Simulation summary

When γ-MoC (pressurized to 3 GPa) is calculated with PET-OMat-S (machine-learned potential), the lowest optical phonon at the zone centre (negative if imaginary) is 557.6 cm⁻¹. We ran r²SCAN+D3(BJ) on Cu2SeBr2 [Pmmm] (pressurized to 4 GPa) and found that its density of states within about 0.2 eV of the Fermi level is 0.760 states/eV per atom. When ordered Rb0.5K0.5Br0.5I0.5 [P4/mmm] is calculated with revPBE+D3, the electron effective mass is 0.39 m_e. When KAsO2 [Pbcm] ((100) plane strained biaxially by +1%) is calculated with DFT (PBEsol), the longest distance from As to its first shell of neighbours is 1.868 Å and the strain normal to the (100) plane is -0.400 %. We ran PET-OMAD-S (machine-learned potential) on orthorhombic NaH2N and found that its volume is 11.4 Å³/atom. In experiments on it, the volume is 11.79 Å³/atom (diffraction). We ran PET-OMat-S (machine-learned potential) on Co2AuIn2 [P3m1] and found that its volume is 17.3 Å³/atom. When SnPb2CGe2 [P3m1] is calculated with vdW-DF-C09, the volume is 25.3 Å³/atom. When InSc3O6 [R3] ((0001) plane strained biaxially by -1%) is calculated with PET-OMAD-S+D3(BJ) (machine-learned potential), the volume is 11.5 Å³/atom. We ran DFT (PBE) on PbSnSeTe [P4/mmm] ((001) plane strained biaxially by +1.5%) and found that its volume is 32.5 Å³/atom. When LiMnF3 [R-3] ((11-20) plane strained biaxially by -1.5%) is calculated with B3LYP, the calculated band gap is 5.75 eV. We ran DFT-LDA on ordered MoS0.5Se1.5 [P-3m1] (+1.6% biaxial strain parallel to (0001), zero out-of-plane strain) and found that its calculated smallest direct gap is 1.302 eV. When ZrTaC2 [P4/mmm] is calculated with PET-OMAD-S (machine-learned potential), the bulk modulus is 262 GPa. When GaAl5P6 [Pm] is calculated with DFT (PBEsol), the volume is 20.4 Å³/atom. We ran DFT (r2SCAN) on RhCo4Ag [P-6] (remark: doubtful: it includes the strain energy of another functional's geometry) and found that its formation energy is 0.20 eV/atom. When Ba3Cd2Sb4 [C2/m] (+2% uniaxial strain along [010]) is calculated with HSE03 (remark: doubtful: the step to a band edge, which was taken from another method's bands, may not hold here), the calculated band gap is 0.00 eV. When PbZnSe2 [P3m1] (at 2 GPa) is calculated with DFT (PBE), the change in volume is -5.426 %. We ran DFT (PBE) on Ba2Ca2Fe2Al3 [P63/mmc] and found that its magnetic moment is 0.00 μB/atom. When In2YAlN4 [P1] is calculated with DFT-LDA, the formation energy is -0.95 eV/atom. We ran DFT (PBE) on Ba2TiMnSb4 [I-4m2] (remark: doubtful) and found that its volume is 30.8 Å³/atom. When AuSbTe2 [R3m] (-1.5% biaxial strain parallel to (0001), zero out-of-plane strain) is calculated with DFT (PBE) (remark: doubtful), the energy relative to the unstrained cell is 4.628 meV/atom. We ran SevenNet-0 (machine-learned potential) on Zn3SeTe2 [P3m1] (+1% biaxial strain in the (0001) plane) and found that its volume is 27.9 Å³/atom. When ordered Sn0.25Si0.75O2 [C2] is calculated with DFT (PBEsol) (remark: doubtful), the hole mass (harmonic mean over directions) is 3.972 m_e. We ran PBE+D3 on a freestanding sheet of SnO (biaxial strain ε_∥ = -1.6%) and found that its lowest optical phonon at the zone centre (negative if imaginary) is 87.66 cm⁻¹. We ran DFT (PBE) on PtPd3Si4 [Amm2] and found that its density of states within about 0.2 eV of the Fermi level is 0.211 states/eV per atom.